Within MACE-MPA-0 (machine-learned potential), Ti2NBr in Pmm2 is found to have a frequency of the lowest Γ-point optical mode (negative values denote imaginary frequencies) of 66.39 cm-1.

Within GGA-PBEsol, LaBiAl2O6 in P4/nbm is found to have an orientationally averaged effective hole mass (harmonic average) of 1.006 m_e.

Within r²SCAN, GaCdInO4 in R3m (on the lattice of ScCdInO4) is found to have a calculated lowest direct bandgap of 0.968 eV.

ordered Sn0.2Si0.8C in I-4m2 was studied in GGA-PBE (remark: doubtful), where its ε_s equals 11.

Within r²SCAN, 6H-zinc(II) selenide is found to have an orientationally averaged effective hole mass (harmonic average) of 0.307 m_e. Experimentally, ZnSe (F-43m) has a hole mass of 0.6 m_e (density-of-states).

ordered InAs0.5Sb0.5 in R3m was studied in SevenNet-l3i5 (machine-learned potential), where its cell volume per atom equals 33 Å³/atom.

ThGeSe in I4/mmm (+2.4% uniaxial strain along [100]) was studied in r²SCAN, where its strain energy equals 5.748 meV per atom and its axial stress under uniaxial loading (tensile positive) equals 3.168 GPa.

Within LDA (VWN), NbSnS3Se in P3m1 is found to have a density of electronic states g(E) within roughly 0.2 eV on either side of the Fermi level of 0.531 states/eV per atom.

Within GGA-PBE, InGa2Sb3 in Cm is found to have a ⟨d_NN⟩ (Sb site, 4-fold coordination) of 2.755 Å.

BiTe in Fm-3m was studied in PBE+D3(BJ), where its enthalpy of formation equals -0.1 eV per atom. When BiTe (P-3m1) is measured, the formation enthalpy is -34 kJ/mol (298 K, EMF of concentration cells).

CuGeP2 in I-42d was studied in GGA-PBE, where its density of electronic states g(E) within roughly 0.2 eV on either side of the Fermi level equals 0.518 states/eV per atom.

Within MS2, Cu2TeSe in P-6m2 is found to have a cell volume per atom of 18 Å³/atom.

ordered Ge0.75Si0.25 in C2/m (-2% biaxial strain in the (001) plane) was studied in PET-MAD-S 1.6 (machine-learned potential) (remark: without LO-TO splitting), where its highest optical phonon frequency at Γ equals 483 cm-1.

BaMgBiCl in P4/nmm was studied in RPBE, where its frequency of the lowest Γ-point optical mode (negative values denote imaginary frequencies) equals -43.83 cm-1.

manganese monoxide (MnO) in R-3m (+1% uniaxial strain along [11-20]) was studied in SCAN, where its net magnetization equals 0.0 μB/atom.

ordered Cs0.5K0.5Fe2As2 in Cmmm (-2.25% uniaxial strain along [100]) was studied in GGA-PBE, where its longest Fe bond length in the first coordination shell equals 2.344 Å and its mean lateral strain ε_lat equals 0.621 %.

Within PET-MAD-S 1.6+D3(BJ) (machine-learned potential), ordered Mg0.5Hg0.5S in P-4m2 is found to have a compression modulus of 59 GPa.

Within PET-OMAD-S (machine-learned potential), ordered K0.25Li0.75H2N in I-4 is found to have an enthalpy of formation of -0.5 eV per atom.

Within SevenNet-0 (machine-learned potential), PbSi2N4 in I-42d is found to have a cell volume per atom of 12 Å³/atom.

A sheet of PbCl2 (+3% biaxial strain in its plane) was studied in WC, where its valence band maximum below the vacuum level equals 7.2 eV.

15R-carborundum was studied in RPBE, where its cell volume per atom equals 11 Å³/atom. As measured, SiC (P3m1) has a volume of 10.34 Å³/atom (diffraction).

LiNbO3-type lithium metatantalate (+1% uniaxial strain along [11-20]) was studied in PET-MAD-S 1.6 (machine-learned potential), where its cell volume per atom equals 11 Å³/atom. Experimentally, unstrained LiTaO3 (R3c) has a volume of 10.56 Å³/atom (diffraction).

cubic BaSnO3 in Pm-3m was studied in AM05, where its cell volume per atom equals 14 Å³/atom. In experiments on BaSnO3 (Pm-3m), the volume is 13.87 Å³/atom (diffraction).

Mn2Fe2PtNi5 in P4mm (-0.5% uniaxial strain along [001]) was studied in r2SCAN+rVV10, where its cell volume per atom equals 12 Å³/atom.